- strontium zirconium ruthenium oxide (Sr2ZrRuO6) (Pmna): vdW-DF2 magnetization M 0.20 μ_B/atom
- La2NiP2Se (P-6m2): DFT (LDA) magnetization M 0.33 μ_B/atom
- RuCoPdNi intermetallic (Pmmm), keeping the FeCoPdNi lattice: PBE+D2 magnetization M 0.95 μ_B/atom
- vanadium rhenium sulfide (VReS4) (P-3m1), (0001)-plane biaxial strain: +1.5%: DFT (r2SCAN) magnetization M 0.24 μ_B/atom
- zirconium chromium nitride (ZrCrN2) (P4/mmm), ε_biax = +2.25% in the (001) plane, all other strains zero: DFT (PBEsol) magnetization M 0.73 μ_B/atom
- VPt2Se6 (P-3m1): rev-vdW-DF2 magnetization M 0.14 μ_B/atom
- Cd2FePO6 (Cmc21): PBE+U magnetization M 0.00 μ_B/atom
- YHfCo11 intermetallic (Imm2): DFT (PBEsol) magnetization M 1.12 μ_B/atom
- lithium yttrium manganese oxide (LiYMnO4) (Pnma): PBE+U magnetization M 0.43 μ_B/atom
- lithium manganese rhodium fluoride (Li2MnRhF7) (Ima2): PBE+U magnetization M 0.00 μ_B/atom
- L12 FePd3: DFT (r2SCAN) magnetization M 1.10 μ_B/atom [measured: saturation moment per atom 1.1 μB (Cu3Au type, polycrystal, atomically ordered, extrapolated to 0 K, magnetisation)]
- L10 FePd, ferromagnetically ordered: DFT (PBEsol) magnetization M 1.62 μ_B/atom [measured: Fe0.5Pd0.5 (alloy, Fm-3m): saturation moment per atom 1.586 μB]
- VSnS2Se2 (P3m1): r²SCAN+rVV10 magnetization M 0.17 μ_B/atom
- europium strontium vanadium oxide (EuSrVO4) (I4mm), under uniaxial strain of +2% in the [100] direction: LAK magnetization M 1.14 μ_B/atom
- manganese aluminum carbide (Mn3AlC) (Pm-3m), ferromagnetically ordered: DFT (PBE) magnetization M 0.80 μ_B/atom [measured: Mn3AlC (cubic perovskite, Pm-3m): saturation moment per atom 0.75 μB]
- cobalt rhodium nickel phosphide (Co2RhNiP2) (P-62m): DFT (PBE) magnetization M 0.14 μ_B/atom
- Ce2RuAlO6 (P4/mmm): DFT (PBE) magnetization M 0.13 μ_B/atom
- thallium manganese tungsten oxide (TlMnW2O8) (P2/c): PBE+U magnetization M 0.38 μ_B/atom
- K6IrCrF12 (R-3m), at 2 GPa: DFT (LDA) magnetization M 0.15 μ_B/atom
- Fe (I4/mmm), sheared by +3.38% between the [110] and [001] axes: DFT (r2SCAN) magnetization M 0.00 μ_B/atom [measured: Fe (bct, I4/mmm): saturation moment per atom 2.2 μB (40 K, 0.8 nm film on MgO(001), Au capped, polarised neutron reflection)]
- WVSe4 (P-6m2), on the lattice of WMoSe4: DFT (r2SCAN) magnetization M 0.17 μ_B/atom
- V2SSe3 (P3m1): DFT (LDA) magnetization M 0.18 μ_B/atom
- CuRuRhNi intermetallic (F-43m), keeping the CuRuCoNi lattice: DFT (r2SCAN) magnetization M 0.06 μ_B/atom
- calcium europium indium germanide (Ca2Eu2In3Ge4) (C2/m): PBE+U magnetization M 0.00 μ_B/atom
- Fe8Co7Ni intermetallic (P4/mmm), (001)-plane biaxial strain: +0.5%: DFT (PBE) magnetization M 2.24 μ_B/atom
- bismuth ruthenium iron oxide (Bi2RuFeO6) (C2/m): LAK magnetization M 0.60 μ_B/atom
- molybdenum manganese boride (MoMnB8) (P2/m): DFT (PBEsol) magnetization M 0.06 μ_B/atom
- Co15Al4 intermetallic (P4/mmm), (001)-plane biaxial strain: -1%: DFT (PBEsol) magnetization M 1.10 μ_B/atom
- Li3Fe2Si2O8 (Pc): DFT (r2SCAN) magnetization M 0.04 μ_B/atom
- titanium silicide (TiSi2) (Fm-3m): DFT (PBE) magnetization M 0.11 μ_B/atom
- magnesium cobalt fluoride (MgCoF4) (Cmmm): DFT (PBE) magnetization M 0.50 μ_B/atom
- RuAsBr (P-6m2), keeping the MoAsBr lattice: DFT (PBE) magnetization M 0.00 μ_B/atom